A-La2O3, -1.5% strain applied along the [11-20] axis / DD-RSH-CAM / calculated band gap E_g: 6.5 eV [lab value: unstrained La2O3 (P-3m1): band gap = 5.4 eV (single crystal, optical absorption edge)]